{"compound": "InHSe", "space_group": "P-1, no. 2", "method": "RS-DDH", "calculated lowest direct bandgap [eV]": 2.668}
{"compound": "CaAgSeCl", "space_group": "R-3m", "system": "+3% biaxial strain in the (0001) plane, other dimensions held", "method": "rVV10", "calculated lowest direct bandgap [eV]": 1.319}
{"compound": "B4 magnesium selenide", "method": "GW (G0W0@r2SCAN)", "calculated lowest direct bandgap [eV]": 4.513, "measured": "MgSe (zinc blende, F-43m): band gap 4.05 eV (300 K)"}
{"compound": "CdZn5O6", "space_group": "P31m, no. 157", "method": "LDA", "calculated lowest direct bandgap [eV]": 0.456}
{"compound": "germanium(II) iodide (GeI2)", "space_group": "P3m1, no. 156", "method": "evGW0@r2SCAN", "calculated lowest direct bandgap [eV]": 2.997, "measured": "GeI2 (P-3m1): band gap 2.59 eV (optical measurement)"}
{"compound": "γ-indium(II) selenide", "system": "[1-100] axis strained by +3%, remaining dimensions unchanged", "method": "B3LYP", "calculated lowest direct bandgap [eV]": 1.074, "measured": "unstrained InSe (rhombohedral, R3m): smallest direct gap 1.35 eV"}
{"compound": "Al6PAs5", "space_group": "C222", "method": "HSE06", "calculated lowest direct bandgap [eV]": 2.118}
{"compound": "CaIn2SnO6", "space_group": "R3, no. 146", "system": "6 GPa", "method": "HSE06", "calculated lowest direct bandgap [eV]": 3.700}
{"compound": "B1 burnt lime", "system": "-3% [110] uniaxial strain", "method": "DD-RSH-CAM", "calculated lowest direct bandgap [eV]": 7.318, "measured": "unstrained CaO (NaCl structure, Fm-3m): smallest direct gap 6.88 eV (2 K, at X)"}
{"compound": "MgZn3S3Se", "space_group": "R3m, no. 160", "system": "at the lattice parameters of CdZn3S3Se", "method": "r2SCAN", "calculated lowest direct bandgap [eV]": 2.510}
{"compound": "AgGaPH", "space_group": "P3m1, no. 156", "method": "HSE06", "calculated lowest direct bandgap [eV]": 2.574, "directionally averaged hole effective mass (harmonic mean) [m₀]": 0.296}
{"compound": "BeCu2SiS4", "space_group": "I-42m, no. 121", "method": "HSE06", "calculated lowest direct bandgap [eV]": 2.880}
{"compound": "AlAs", "space_group": "P42/mnm", "method": "RS-DDH", "calculated lowest direct bandgap [eV]": 2.240, "measured": "AlAs (zincblende, F-43m): smallest direct gap 3.14 eV (300 K, transmission)"}
{"compound": "ZnHfN2", "space_group": "I-42d", "method": "GLLB-SC", "calculated lowest direct bandgap [eV]": 4.587}
{"compound": "indium(II) sulfide (InS)", "space_group": "Pnnm, no. 58", "system": "(001) biaxial strain, ε = +1%", "method": "HSE06", "calculated lowest direct bandgap [eV]": 2.490, "measured": "unstrained InS (orthorhombic, Pnnm): smallest direct gap 2.58 eV (single crystal, 10 K, optical absorption)"}
{"compound": "disodium peroxide (NaO)", "space_group": "P-6m2, no. 187", "method": "DD-r2SCANH", "calculated lowest direct bandgap [eV]": 6.562}